{"formula": "NaMg2Zn2Sb3", "sg": "R-3m, no. 166", "xc": "r²SCAN+rVV10", "crystallographic density Dx [g/cc]": 4.50, "energy above the lowest-energy combination of other phases [meV per atom]": -8, "cohesion energy [eV atom⁻¹]": 2.44}
{"formula": "La2Tm4O9", "sg": "R-3, no. 148", "xc": "r2SCAN", "crystallographic density Dx [g/cc]": 7.42, "energy above the lowest-energy combination of other phases [meV per atom]": 136}
{"formula": "LiAlS2", "sg": "Pna2_1, no. 33", "xc": "r²SCAN+rVV10", "crystallographic density Dx [g/cc]": 2.07, "cohesion energy [eV atom⁻¹]": 4.35}
{"formula": "MnRuO3", "sg": "R-3, no. 148", "xc": "r²SCAN+U", "V/N [Å³/atom]": 11}
{"formula": "Ba3Mo2O5N2", "sg": "Imm2, no. 44", "xc": "r2SCAN", "calculated band gap [eV]": 0.0}
{"formula": "Li2CoFe3O6", "sg": "C2/m, no. 12", "xc": "r²SCAN+U", "crystallographic density Dx [g/cc]": 4.96, "energy above the lowest-energy combination of other phases [meV per atom]": 40}
{"formula": "CsMg4P3", "sg": "P4/mmm, no. 123", "xc": "HSEsol", "V/N [Å³/atom]": 25}
{"formula": "Na2LiAlP2", "sg": "P-4m2, no. 115", "xc": "r2SCAN", "V/N [Å³/atom]": 18, "experiment": "Na2LiAlP2 (Cmce): volume = 19.00 Å³/atom (diffraction)"}
{"formula": "CsMnI3", "sg": "P6_3/mmc, no. 194", "xc": "PBE", "V/N [Å³/atom]": 42, "experiment": "volume = 40.42 Å³/atom (diffraction)"}
{"formula": "Mn4AuZn", "sg": "P4/mmm", "xc": "r2SCAN", "largest local moment [μ_B]": 3.94, "μ_0M_s [T]": 0.00, "absolute value of the spin polarization at EF [%]": 0.0, "energetic preference for ferromagnetism over the lowest-lying alternative ordering [meV per magnetic atom]": -274.5}
{"formula": "Li4Fe5(PO4)6", "sg": "P-1", "case": "element: Li", "xc": "r2SCAN", "calculated bandgap after full lithium extraction [eV]": 0.57}
{"formula": "LuZnON", "sg": "P3m1, no. 156", "xc": "HSE06", "calculated band gap [eV]": 3.2}
{"formula": "Cs5AuAs2", "sg": "R-3m", "xc": "r²SCAN+rVV10", "enthalpy of formation [eV atom⁻¹]": -0.6}
{"formula": "FrCs3Cl4", "sg": "Pm-3m, no. 221", "xc": "HSE06", "calculated band gap [eV]": 5.9}
{"formula": "K2CuScCl6", "sg": "P2_1, no. 4", "case": "ISPIN = 1", "xc": "r²SCAN+rVV10", "enthalpy of formation [eV atom⁻¹]": -2.1}
{"formula": "WC-type VN", "sg": "P-6m2, no. 187", "xc": "LDA", "crystallographic density Dx [g/cc]": 6.61, "Fermi-level density of states [per eV per atom]": 0.15, "experiment": "VN (cubic, Fm-3m): density = 6.11 g/cm³"}
{"formula": "EuCuSb", "sg": "P6_3/mmc, no. 194", "xc": "r²SCAN+rVV10", "crystallographic density Dx [g/cc]": 7.74, "energy above the lowest-energy combination of other phases [meV per atom]": -46, "cohesion energy [eV atom⁻¹]": 3.95, "Fermi-level density of states [per eV per atom]": 0.29}
{"formula": "Mn2MoCl7", "sg": "C2, no. 5", "xc": "r²SCAN+rVV10", "crystallographic density Dx [g/cc]": 3.37, "energy above the lowest-energy combination of other phases [meV per atom]": 37, "cohesion energy [eV atom⁻¹]": 3.68}
{"formula": "Ni2Al", "sg": "P6_422, no. 181", "xc": "r2SCAN", "calculated band gap [eV]": 0.0}
{"formula": "SrPb4S5", "sg": "R-3m, no. 166", "xc": "r²SCAN+rVV10", "magnetic moment per atom [Bohr magnetons per atom]": 0.0}
{"formula": "CuSe2Br", "sg": "P2_1/c, no. 14", "xc": "HSEsol", "V/N [Å³/atom]": 25}
{"formula": "Fe3O4F", "sg": "C2/c, no. 15", "xc": "r2SCAN", "crystallographic density Dx [g/cc]": 4.90, "energy above the lowest-energy combination of other phases [meV per atom]": 54, "cohesion energy [eV atom⁻¹]": 5.07}
{"formula": "Ra3Ba5Pb4", "sg": "P-3m1, no. 164", "xc": "r²SCAN+rVV10", "enthalpy of formation [eV atom⁻¹]": -0.7}
{"formula": "orthorhombic BaPbO3", "xc": "PBE", "V/N [Å³/atom]": 16, "experiment": "volume = 15.44 Å³/atom (diffraction)"}
{"formula": "LaRh2Te2", "sg": "I4/mmm, no. 139", "xc": "r2SCAN", "magnetic moment per atom [Bohr magnetons per atom]": 0.0}
{"formula": "FeF2", "sg": "I-42d, no. 122", "xc": "r²SCAN+U", "enthalpy of formation [eV atom⁻¹]": -2.3, "experiment": "FeF2 (P42/mnm): formation enthalpy = -711.3 kJ/mol (298 K)"}
{"formula": "NaPtAs", "sg": "P2_13, no. 198", "xc": "r2SCAN", "magnetic moment per atom [Bohr magnetons per atom]": 0.0}
{"formula": "antifluorite Be2C", "xc": "r²SCAN+rVV10, harmonic", "lowest zone-center optical phonon frequency from r2SCAN (imaginary modes shown as negative) [cm⁻¹]": 646, "highest zone-centre mode frequency from r²SCAN, neglecting LO–TO splitting [cm⁻¹]": 713, "ω_min at cell-doubling q-points (r2SCAN, negative if imaginary) [cm⁻¹]": 403, "frequency of the most unstable phonon mode from r2SCAN (negative, or 0 if all modes are stable) [cm⁻¹]": 0, "ω_max (r2SCAN) [cm⁻¹]": 986, "r²SCAN mean phonon frequency [cm⁻¹]": 627}
{"formula": "BeSiAsP", "sg": "Cc, no. 9", "xc": "r2SCAN", "magnetic moment per atom [Bohr magnetons per atom]": 0.0}
{"formula": "Li2CaCoO4", "sg": "I-42m, no. 121", "xc": "r2SCAN", "crystallographic density Dx [g/cc]": 3.39, "energy above the lowest-energy combination of other phases [meV per atom]": 93, "cohesion energy [eV atom⁻¹]": 4.69}
{"formula": "CdInAsS", "sg": "P3m1, no. 156", "xc": "r2SCAN", "calculated direct gap Eg^dir [eV]": 0.59}
{"formula": "Cs4CaCdSe4", "sg": "Pban, no. 50", "xc": "r²SCAN+rVV10", "V/N [Å³/atom]": 39}